## cubic zirconium oxide (Fm-3m, No. 225)
PBE+D3 results
a: 5.088 Å
experiment: a = 5.09 Å (cubic fluorite, extrapolated to 0 K)

## rock-salt LaTe (Fm-3m)
PBE0 results
a: 6.455 Å
experiment: a = 6.41 Å (rock-salt)

## cubic perovskite rubidium calcium fluoride
HSE06 results
a: 4.480 Å
experiment: a = 4.452 Å

## K2WO4 (C2/m)
revTPSS results
a: 12.501 Å
b: 6.196 Å
lattice parameter c: 7.627 Å
β: 116.17 degrees
experiment: a = 12.39, b = 6.105, c = 7.56 Å (crystal structure determination, on the paper's own axes)

## monoclinic Tl2Hg3Te4 (C2/c, No. 15)
r2SCAN0 results
a: 13.043 Å
b: 7.355 Å
lattice parameter c: 14.300 Å
β: 116.58 degrees

## monoclinic chromium trichloride (CrCl3) (C2/m, No. 12)
r2SCAN+D4 results
a: 5.977 Å
b: 10.347 Å
lattice parameter c: 6.134 Å
β: 108.37 degrees
experiment: a = 5.958, b = 10.333, c = 6.11 Å (powder X-ray diffraction with Si standard, on the paper's own axes)

## inverse spinel magnesium ferrite (Imma, No. 74)
LDA results
a: 5.693 Å
b: 5.896 Å
lattice parameter c: 8.052 Å

## B27 titanium monosilicide
r2SCAN0 results
a: 6.438 Å
b: 3.614 Å
lattice parameter c: 4.957 Å
experiment: a = 6.55, b = 3.64, c = 4.99 Å (published cell of synthetic TiSi, on the paper's own axes)